iridium, at 4 GPa by MACE-MPA-0 (machine-learned potential) → average volume per atom 14.2 Å^3/atom [expt.: Ir (Fm-3m) at ambient pressure: volume = 14.15 Å³/atom (diffraction)]
Co₅Pd₂ [C2/m, monoclinic] by EAM (force field) → average volume per atom 12.4 Å^3/atom
Mg₂SnSe₃ [Immm, orthorhombic] by DFT (PBE) → average volume per atom 23.5 Å^3/atom
CsCl-type AuMg by DFT (PBEsol) → average volume per atom 17.5 Å^3/atom [expt.: volume = 17.31 Å³/atom (diffraction)]